[rev-vdW-DF2] Cr2PtSe2Te4 (space group P3m1, no. 156), -1.5% biaxial strain in the (0001) plane: a = 3.790 Å, lattice constant c = 16.98 Å, crystallographic density Dx = 7.607 g/cm³, mean NN distance = 2.610 Å, smallest first-neighbour distance of tellurium = 2.665 Å, longest Te bond length in the first coordination shell = 2.714 Å
[r2SCAN] Ga4Cl7 (gallium chloride) (space group R-3m, no. 166), at 4 GPa: a = 6.585 Å, lattice constant c = 40.24 Å, crystallographic density Dx = 3.474 g/cm³, mean NN distance = 2.377 Å
[PBE+U] TlNiFeF6 (thallium nickel iron fluoride) (space group C2/c, no. 15): a = 10.45 Å, lattice constant b = 10.44 Å, lattice constant c = 7.303 Å, angle β between the conventional lattice vectors a and c = 134.3 degrees
[rev-vdW-DF2] Ge2As2STe4 (space group R3m, no. 160), -1% biaxial strain in the (0001) plane: a = 3.990 Å, lattice constant c = 51.70 Å, crystallographic density Dx = 5.853 g/cm³, mean NN distance = 2.772 Å, smallest first-neighbour distance of arsenic = 2.814 Å, longest As bond length in the first coordination shell = 3.020 Å
[PBE+U] Na2SrV2O7 (sodium strontium vanadium oxide) (space group I4/mmm, no. 139): a = 3.888 Å, lattice constant c = 19.20 Å
[PBE] ordered AlP0.5As0.5 (space group R3m, no. 160): a = 3.971 Å, lattice constant c = 19.46 Å, crystallographic density Dx = 2.997 g/cm³, mean NN distance = 2.410 Å, smallest first-neighbour distance of aluminum = 2.387 Å, longest Al bond length in the first coordination shell = 2.476 Å
[PBE] ordered Ga0.5Al0.5N (space group Cm, no. 8): a = 16.48 Å, lattice constant b = 3.172 Å, lattice constant c = 5.139 Å, crystallographic density Dx = 4.624 g/cm³, mean NN distance = 1.917 Å, angle β between the conventional lattice vectors a and c = 90.01 degrees
[r2SCAN] ordered Ge1.5Si1.5N4 (space group Pm, no. 6): a = 7.810 Å, lattice constant b = 2.993 Å, lattice constant c = 7.839 Å, crystallographic density Dx = 4.328 g/cm³, mean NN distance = 1.765 Å, angle β between the conventional lattice vectors a and c = 119.9 degrees
[PBE] MnSO4 (space group Cmcm, no. 63), +0.75% biaxial strain in the (100) plane: a = 5.301 Å, lattice constant b = 8.238 Å, lattice constant c = 6.975 Å, crystallographic density Dx = 3.293 g/cm³, mean NN distance = 1.590 Å, smallest first-neighbour distance of sulfur = 1.474 Å [lab value: MnSO4 (Cmcm): a = 5.267, b = 8.046, c = 6.848 Å (diffraction, on the paper's own axes); unstrained MnSO4 (α, Cmcm): density = 3.46 g/cm³ (X-ray density, from lattice constants)]
[PBEsol] ordered ZnS0.2Se0.8 (space group R3m, no. 160), +1% biaxial strain in the (0001) plane: a = 3.981 Å, lattice constant c = 47.98 Å, crystallographic density Dx = 5.104 g/cm³, mean NN distance = 2.410 Å, smallest first-neighbour distance of sulfur = 2.322 Å, longest S bond length in the first coordination shell = 2.392 Å
[PBEsol] SnGe7 (space group P3m1), -1.5% biaxial strain in the (0001) plane: a = 4.026 Å, lattice constant c = 13.48 Å, crystallographic density Dx = 5.503 g/cm³, mean NN distance = 2.463 Å, smallest first-neighbour distance of germanium = 2.434 Å, longest Ge bond length in the first coordination shell = 2.646 Å
[r2SCAN] Zn2Ge2AsP3 (space group C2, no. 5), at 4.5 GPa: a = 11.95 Å, lattice constant b = 5.400 Å, lattice constant c = 5.420 Å, crystallographic density Dx = 4.722 g/cm³, mean NN distance = 2.315 Å, smallest first-neighbour distance of arsenic = 2.385 Å
[r2SCAN] SrPbZrNbO6 (space group P4mm, no. 99), at 5 GPa: a = 4.059 Å, lattice constant c = 8.172 Å, crystallographic density Dx = 7.090 g/cm³, mean NN distance = 2.166 Å, mean distance between the strontium site and the 12 closest atoms = 2.841 Å
[PBEsol] Pd-Au-Cu-Sn compound Pd3Au2CuSn2 (space group Pmm2, no. 25): a = 4.578 Å, lattice constant b = 5.839 Å, lattice constant c = 4.864 Å, crystallographic density Dx = 12.95 g/cm³, mean NN distance = 2.792 Å
[PBEsol] Ga3NO3 (space group P63/m): a = 8.242 Å, lattice constant c = 3.109 Å, crystallographic density Dx = 4.924 g/cm³, mean NN distance = 1.854 Å, smallest first-neighbour distance of gallium = 1.828 Å, longest Ga bond length in the first coordination shell = 1.891 Å
[PBE] Sr3HfRuO7 (strontium hafnium ruthenium oxide) (space group I4mm, no. 107): a = 4.052 Å, lattice constant c = 20.80 Å, crystallographic density Dx = 6.363 g/cm³, mean NN distance = 2.160 Å, smallest first-neighbour distance of strontium = 2.422 Å, longest Sr bond length in the first coordination shell = 2.930 Å